First-principles data

DFT-HSE06 run on La6 O5 S8 Ti2 (No. 11) finished: high-frequency relative permittivity = 6.15, n = 2.48, birefringence Δn = 0.047, reflectance in the transparent region below the gap = 0.181, electronic dipole polarizability = 63.2 Å³ per formula unit
r2SCAN+U and HSE06 run on Cu1 Mn1 O6 Sb1 (No. 102) finished: high-frequency relative permittivity = 7.49, ε_ionic = 8.82, n = 2.74, birefringence Δn = 0.196, reflectance in the transparent region below the gap = 0.216, electronic dipole polarizability = 15.0 Å³ per formula unit
DFT-HSE06 run on Al3 Cu1 Se5 (No. 1) finished: high-frequency relative permittivity = 5.83, n = 2.41, birefringence Δn = 0.018, reflectance in the transparent region below the gap = 0.172, electronic dipole polarizability = 31.1 Å³ per formula unit
r2SCAN+U and HSE06 run on Mn1 O6 Pd1 Te1 (No. 163) finished: high-frequency relative permittivity = 5.51, ε_ionic = 6.27, n = 2.35, birefringence Δn = 0.420, reflectance in the transparent region below the gap = 0.162, electronic dipole polarizability = 15.0 Å³ per formula unit
r2SCAN+U and HSE06 run on Ge2 Mo1 O6 (No. 15) finished: high-frequency relative permittivity = 3.70, ε_ionic = 7.06, n = 1.92, birefringence Δn = 0.097, reflectance in the transparent region below the gap = 0.100, electronic dipole polarizability = 13.5 Å³ per formula unit
r2SCAN and HSE06 run on Cu2 H2 K1 O10 S2 (No. 12) finished: high-frequency relative permittivity = 3.28, ε_ionic = 3.13, n = 1.81, birefringence Δn = 0.262, reflectance in the transparent region below the gap = 0.083, electronic dipole polarizability = 20.0 Å³ per formula unit
DFT-HSE06 run on caesium auride oxide (Cs3AuO) (No. 194) finished: high-frequency relative permittivity = 4.05, n = 2.01, birefringence Δn = 0.046, reflectance in the transparent region below the gap = 0.113, electronic dipole polarizability = 21.4 Å³ per formula unit
DFT-HSE06 run on Al2 F9 Sc1 (No. 164) finished: high-frequency relative permittivity = 1.91, n = 1.38, birefringence Δn = 0.005, reflectance in the transparent region below the gap = 0.026, electronic dipole polarizability = 8.69 Å³ per formula unit
DFT-r2SCAN run on lead zirconate titanate 50/50 (Pb2ZrTiO6) (No. 107) (remark: has imaginary modes) finished: high-frequency relative permittivity = 6.02, n = 2.45, birefringence Δn = 0.051, reflectance in the transparent region below the gap = 0.177, electronic dipole polarizability = 20.3 Å³ per formula unit, max. polar LO freq. = 809 cm⁻¹ [measured: PbZr0.5Ti0.5O3 (alloy, P4mm): refractive index = 2.54 (film, ellipsometry at 633 nm); PbZr0.5Ti0.5O3 (perovskite, P4mm): electronic permittivity = 5.64 (film, spectroscopic ellipsometry)]
DFT-r2SCAN run on lithium iodate (LiIO3) (No. 33) finished: high-frequency relative permittivity = 3.17, ε_ionic = 3.30, n = 1.78, birefringence Δn = 0.132, reflectance in the transparent region below the gap = 0.079, electronic dipole polarizability = 7.14 Å³ per formula unit [measured: LiIO3 (P63): electronic permittivity = 3.06 (along c, measured optical dielectric tensor); LiIO3 (hexagonal, P63): refractive index = 1.883 (at 633 nm); LiIO3 (α, P63): size of the birefringence = 0.1406 (single crystal, at 1060 nm)]
r2SCAN and HSE06 run on Eu1 F4 Mg1 (No. 63) (remark: has imaginary modes) finished: high-frequency relative permittivity = 2.22, n = 1.49, birefringence Δn = 0.036, reflectance in the transparent region below the gap = 0.039, electronic dipole polarizability = 5.56 Å³ per formula unit, max. polar LO freq. = 652 cm⁻¹
DFT-r2SCAN run on B1 S4 Sr1 Y1 (No. 11) (remark: has imaginary modes) finished: high-frequency relative permittivity = 5.36, n = 2.31, birefringence Δn = 0.121, reflectance in the transparent region below the gap = 0.157, electronic dipole polarizability = 20.8 Å³ per formula unit, max. polar LO freq. = 666 cm⁻¹
DFT-r2SCAN run on Ni1 Ru1 Sb2 Zr2 (No. 122) finished: high-frequency relative permittivity = 17.5, ε_ionic = 7.88, n = 4.18, birefringence Δn = 0.005, reflectance in the transparent region below the gap = 0.377, electronic dipole polarizability = 24.2 Å³ per formula unit
r2SCAN and r2SCAN+rVV10 run on As1 Au1 Ba2 (No. 225) finished: high-frequency relative permittivity = 15.7, ε_ionic = 14.0, n = 3.96, birefringence Δn = 0.000, reflectance in the transparent region below the gap = 0.356, electronic dipole polarizability = 24.6 Å³ per formula unit
DFT-HSE06 run on BaTaV2O8 (P1) finished: high-frequency relative permittivity = 3.85, n = 1.96, birefringence Δn = 0.102, reflectance in the transparent region below the gap = 0.106, electronic dipole polarizability = 22.8 Å³ per formula unit
DFT-HSE06 run on Ba1 Cr1 F8 Sr2 (No. 2) finished: high-frequency relative permittivity = 2.19, n = 1.48, birefringence Δn = 0.018, reflectance in the transparent region below the gap = 0.037, electronic dipole polarizability = 13.4 Å³ per formula unit
DFT-HSE06 run on aragonite calcium carbonate finished: high-frequency relative permittivity = 2.67, n = 1.63, birefringence Δn = 0.150, reflectance in the transparent region below the gap = 0.058, electronic dipole polarizability = 4.79 Å³ per formula unit [measured: refractive index = 1.63 (aragonite, at 589 nm, average over directions), size of the birefringence = 0.155 (aragonite, at 589 nm); CaCO3 (calcite, R-3c): electronic permittivity = 2.683 (in the basal plane, extrapolated from visible refractive index, refractive index dispersion)]
DFT-HSE06 run on zirconium trisulphide (ZrS3) (No. 11) finished: high-frequency relative permittivity = 6.53, n = 2.56, birefringence Δn = 0.501, reflectance in the transparent region below the gap = 0.191, electronic dipole polarizability = 13.0 Å³ per formula unit
DFT-HSE06 run on As2 La1 O8 Sc1 (No. 164) finished: high-frequency relative permittivity = 3.15, n = 1.78, birefringence Δn = 0.020, reflectance in the transparent region below the gap = 0.078, electronic dipole polarizability = 17.5 Å³ per formula unit
r2SCAN and r2SCAN+rVV10 run on Se4 Sn1 Zn2 (No. 121) finished: high-frequency relative permittivity = 7.13, ε_ionic = 2.84, n = 2.67, birefringence Δn = 0.040, reflectance in the transparent region below the gap = 0.207, electronic dipole polarizability = 28.3 Å³ per formula unit
DFT-r2SCAN run on BaZnBe2(BO3)2F2 (P-3) finished: high-frequency relative permittivity = 2.89, ε_ionic = 6.06, n = 1.70, birefringence Δn = 0.058, reflectance in the transparent region below the gap = 0.067, electronic dipole polarizability = 13.0 Å³ per formula unit
DFT-r2SCAN run on Bi1 Lu1 O3 (No. 161) finished: high-frequency relative permittivity = 5.00, ε_ionic = 22.1, n = 2.24, birefringence Δn = 0.034, reflectance in the transparent region below the gap = 0.146, electronic dipole polarizability = 10.4 Å³ per formula unit
DFT-r2SCAN run on La4 O12 Zr3 (No. 2) finished: high-frequency relative permittivity = 4.36, ε_ionic = 18.1, n = 2.09, birefringence Δn = 0.056, reflectance in the transparent region below the gap = 0.124, electronic dipole polarizability = 35.9 Å³ per formula unit
DFT-HSE06 run on MgRu2O6 (P321) finished: high-frequency relative permittivity = 12.3, n = 3.51, birefringence Δn = 0.382, reflectance in the transparent region below the gap = 0.310, electronic dipole polarizability = 17.2 Å³ per formula unit
DFT-HSE06 run on Bi2 Ga1 Mn1 O6 (No. 1) finished: high-frequency relative permittivity = 5.64, n = 2.38, birefringence Δn = 0.183, reflectance in the transparent region below the gap = 0.166, electronic dipole polarizability = 18.0 Å³ per formula unit
r2SCAN and r2SCAN+rVV10 run on Cd1 I6 In4 (No. 128) finished: high-frequency relative permittivity = 7.64, ε_ionic = 38.5, n = 2.76, birefringence Δn = 0.066, reflectance in the transparent region below the gap = 0.220, electronic dipole polarizability = 64.3 Å³ per formula unit
DFT-HSE06 run on CrF4 (C2/c) finished: high-frequency relative permittivity = 2.69, n = 1.64, birefringence Δn = 0.045, reflectance in the transparent region below the gap = 0.059, electronic dipole polarizability = 5.03 Å³ per formula unit
r2SCAN and r2SCAN+rVV10 run on Be2 Mg1 Te3 (No. 9) finished: high-frequency relative permittivity = 6.28, ε_ionic = 1.95, n = 2.51, birefringence Δn = 0.009, reflectance in the transparent region below the gap = 0.184, electronic dipole polarizability = 23.5 Å³ per formula unit
DFT-r2SCAN run on La1 P1 S1 (No. 62) finished: high-frequency relative permittivity = 9.21, ε_ionic = 7.58, n = 3.03, birefringence Δn = 0.221, reflectance in the transparent region below the gap = 0.254, electronic dipole polarizability = 12.3 Å³ per formula unit
DFT-HSE06 run on Al2 As1 Sb1 (No. 115) finished: high-frequency relative permittivity = 9.21, n = 3.03, birefringence Δn = 0.031, reflectance in the transparent region below the gap = 0.254, electronic dipole polarizability = 18.1 Å³ per formula unit
DFT-HSE06 run on Ba1 F7 V1 (No. 11) finished: high-frequency relative permittivity = 2.65, n = 1.63, birefringence Δn = 0.056, reflectance in the transparent region below the gap = 0.057, electronic dipole polarizability = 10.4 Å³ per formula unit
DFT-HSE06 run on Er1 Mo4 Na5 O16 (No. 88) finished: high-frequency relative permittivity = 3.03, n = 1.74, birefringence Δn = 0.016, reflectance in the transparent region below the gap = 0.073, electronic dipole polarizability = 35.0 Å³ per formula unit